{"compound": "CaF2", "space_group": "P42/mnm", "method": "HSE06 hybrid DFT", "calculated minimum direct band gap [eV]": 8.93, "theoretical density [g/cc]": 2.69, "measured": "CaF2 (Fm-3m): smallest direct gap = 12.1 eV (far-UV reflectance), density = 3.18 g/cm³ (natural)"}
{"compound": "lutetium oxyiodide", "space_group": "P4/nmm", "system": "(001) surface", "method": "r2SCAN meta-GGA", "γ_surf [J/m²]": 0.03}
{"compound": "calcium oxide", "space_group": "P63/mmc", "method": "r2SCAN meta-GGA", "theoretical density [g/cc]": 3.38, "decomposition energy ΔEd (compound minus competing phases) [meV per atom]": 36, "E_coh [eV/atom]": 5.64, "measured": "CaO (Fm-3m): cohesive energy = 5.47 eV per atom (with the zero-point motion left in, extrapolated to 0 K, from enthalpies of formation and atomisation); CaO (cubic, Fm-3m): density = 3.34 g/cm³ (298 K)"}
{"compound": "CaMgGe", "space_group": "Pnma", "system": "(101) surface", "method": "r2SCAN meta-GGA", "remark": "on (101), with the saddle 0.17 eV below the gas", "activation barrier Ea for dissociative adsorption of NH3(g) calculated with the r2SCAN functional [eV]": 0.00}
{"compound": "ordered RhIn0.5Ga0.5", "space_group": "Fm-3m", "method": "r2SCAN meta-GGA", "atomic volume [Å^3/atom]": 15.1}
{"compound": "Cs2Ag2TiTe4", "space_group": "P42/mcm", "method": "HSE06 hybrid DFT", "calculated minimum direct band gap [eV]": 1.97}
{"compound": "Ba2(PO4)I", "space_group": "Pbcm", "system": "(010) surface, against: Si", "method": "r²SCAN+rVV10", "semi-local DFT ionization potential (IP) [eV]": 6.21, "semilocal EA [eV]": 1.53}
{"compound": "ZnGaIO6", "space_group": "P321", "method": "r²SCAN+rVV10", "magnetic moment [μB/atom]": 0.00}
{"compound": "Hf3Hg2C2", "space_group": "R-3m", "method": "r2SCAN meta-GGA", "shear modulus G [GPa]": 71, "Young modulus [GPa]": 183}
{"compound": "Mg12Zn3InSe16", "space_group": "R3m", "system": "(12-32) surface", "method": "r2SCAN meta-GGA", "remark": "perhaps lowered by a distortion", "γ_surf [J/m²]": 0.62}
{"compound": "Co5Ga4Bi2", "space_group": "C2/m", "system": "(001) surface", "method": "r2SCAN meta-GGA", "γ_surf [J/m²]": 0.10}
{"compound": "ZnBe2S3", "space_group": "Cmc21", "system": "(110) surface", "method": "r2SCAN meta-GGA", "γ_surf [J/m²]": 0.58}
{"compound": "Zn5BeCl4", "space_group": "I-4", "method": "r2SCAN meta-GGA", "theoretical density [g/cc]": 3.88, "E_coh [eV/atom]": 2.16, "DOS at the Fermi level [per eV per atom]": 0.129}
{"compound": "LaSc2TlN", "space_group": "P4/mmm", "method": "r2SCAN meta-GGA", "atomic volume [Å^3/atom]": 21.2}
{"compound": "strontium oxide", "space_group": "P-3m1", "method": "revTPSS", "theoretical density [g/cc]": 4.98, "measured": "SrO (cubic, Fm-3m): density = 4.99 g/cm³ (single crystal, 300 K)"}
{"compound": "Al2Te2S", "space_group": "Cc", "method": "r²SCAN+rVV10", "atomic volume [Å^3/atom]": 28.8}
{"compound": "Sr2Zr3N5", "space_group": "P63/mmc", "method": "r2SCAN meta-GGA", "E_surf for the lowest-energy termination of the most easily formed face [J/m²]": 1.25, "work function Φ for the most stable facet and termination [eV]": 2.88}
{"compound": "Sr2Pt2In", "space_group": "C2/c", "method": "r²SCAN+rVV10", "formation energy [eV/atom]": -0.89}
{"compound": "V3Ni10Cu5Pb2", "space_group": "Amm2", "method": "r2SCAN meta-GGA", "equilibrium morphology flatness": 9.43, "Wulff area fraction of the main facet family [%]": 83, "weighted surface energy of the Wulff shape [J/m²]": 0.50, "particle sphericity from the Wulff construction": 0.46}
{"compound": "YZrRe3Os", "space_group": "R3m", "system": "(01-15) surface", "method": "r2SCAN meta-GGA", "γ_surf [J/m²]": 2.63}
{"compound": "Cu12Cd6Si5As2Te11S12", "space_group": "P1", "method": "r²SCANh", "formation energy [eV/atom]": -0.40}
{"compound": "Nb3Cu", "space_group": "P4/nmm", "system": "(001) surface", "method": "r2SCAN meta-GGA", "γ_surf [J/m²]": 2.11}
{"compound": "Cd4AuAl(BF4)4F12", "space_group": "P-1", "method": "r²SCAN+rVV10", "magnetic moment [μB/atom]": 0.00}
{"compound": "Mg4PoSe3", "space_group": "C2/m", "method": "r2SCAN meta-GGA", "atomic volume [Å^3/atom]": 22.6}
{"compound": "La2GaN2", "space_group": "P21/m", "method": "r2SCAN meta-GGA", "theoretical density [g/cc]": 6.77, "E_coh [eV/atom]": 5.33, "DOS at the Fermi level [per eV per atom]": 0.138}
{"compound": "GdAg4Cu4In3Ga4TeSe15", "space_group": "P1", "method": "r²SCAN+rVV10", "calculated electronic band gap [eV]": 0.38}
{"compound": "NaHf2NS2", "space_group": "P-3m1", "system": "(01-13) surface", "method": "r2SCAN meta-GGA", "γ_surf [J/m²]": 0.83}
{"compound": "ordered RbIrPtGe0.75Si0.25As", "space_group": "P4mm", "method": "r2SCAN meta-GGA", "theoretical density [g/cc]": 8.69, "decomposition energy ΔEd (compound minus competing phases) [meV per atom]": 61, "E_coh [eV/atom]": 4.60, "DOS at the Fermi level [per eV per atom]": 0.39}
{"compound": "GaO", "space_group": "Pbca", "system": "neutral Ga vacancy", "method": "r²SCAN with the RPA's correction", "formation energy of a neutral Ga vacancy including the random phase approximation correction [eV]": 5.97}
{"compound": "KCoGa6", "space_group": "P4/mmm", "system": "(101) surface", "method": "r²SCAN+rVV10", "work function φ [eV]": 3.84}
{"compound": "RhCdSn", "space_group": "F-43m", "method": "r2SCAN meta-GGA", "magnetic moment [μB/atom]": 0.00}
{"compound": "indium borate", "space_group": "P6322", "system": "(10-12) surface", "method": "r2SCAN meta-GGA", "γ_surf [J/m²]": 1.07}